## W4S5Se3 [Pm], +2% biaxial strain in the (001) plane
SCAN results
orientationally averaged effective hole mass (harmonic average): 0.674 mₑ

## Li6CuAl [P-6m2]
r2SCAN+D3(BJ) results
D(E) averaged from about 0.2 eV below to about 0.2 eV above EF: 0.359 states/eV per atom

## Si2C3 [I-4m2], +1.2% uniaxial strain along [001]
GGA-PBEsol results
computed lowest direct bandgap: 1.500 eV

## SiSn [P63mc]
MACE-MPA-0 (machine-learned potential) results
compression modulus: 66 GPa

## K2AgI3 [P-3m1]
GGA-PBEsol results
static dielectric constant: 8.6

## InAl3O6 [R3]
MACE-MPA-0 (machine-learned potential) results
compression modulus: 202 GPa

## ScSi2NbO8 [I-4m2], on the lattice of LuSi2NbO8
GGA-PBEsol results
me*: 1.96 mₑ

## YSc2In2N5 [Imm2], +1.6% biaxial strain in the (001) plane, other dimensions held
GGA-PBEsol results
computed lowest direct bandgap: 1.350 eV

## HfTiS2Se2, sheet, +1.5% uniaxial strain along a shortest lattice vector
HSE06 hybrid DFT results
computed lowest direct bandgap: 0.958 eV

## Ca2TiSiO6 [Fm-3m], -1.2% uniaxial strain along [001]
rigid-ion Morse (force field) results
volume per atom: 10.5 Å³/atom
experiment: unstrained Ca2TiSiO6 (Fm-3m): volume = 10.17 Å³/atom (diffraction)

## InGa2Al2As5 [I-4m2], +3% biaxial strain in the (001) plane
GGA-PBEsol results
remark: doubtful: the gap is so narrow that the bands may be inverted
orientationally averaged effective hole mass (harmonic average): 0.066 mₑ

## rocksalt GeC [Fm-3m]
rev-vdW-DF2 results
D(E) averaged from about 0.2 eV below to about 0.2 eV above EF: 0.439 states/eV per atom
average band velocity magnitude at EF: 7.037 10⁵ m/s
relative total energy (P63/mmc phase taken as zero): 322.6 meV/atom